HSE gives ScSbNi2O6 in R3 (ε_biax = -0.5% in the (11-20) plane) (remark: not the ground state) a unit-cell parameter a of 5.153 Å, a length of lattice vector c of 13.96 Å, a ρ_calc of 5.869 g/cm^3, an average nearest-neighbor distance of 1.999 Å, a shortest Ni–neighbor distance in the first coordination shell of 2.032 Å and a maximum distance from Ni to its first-shell neighbors of 2.149 Å. Experiment gives unstrained ScSbNi2O6 (R3) a = 5.163, c = 14.008 Å (powder, 20 K, synchrotron X-ray diffraction). GGA-PBEsol gives CaV2O6 in C2/m a ρ_calc of 2.937 g/cm^3, an average nearest-neighbor distance of 1.772 Å, a unit-cell parameter a of 10.59 Å, a b lattice parameter of 3.614 Å, a length of lattice vector c of 7.165 Å and a conventional unit cell angle β of 101.2 °. As measured, it has a = 10.049, b = 3.671, c = 7.033 Å (powder XRD, on the paper's own axes).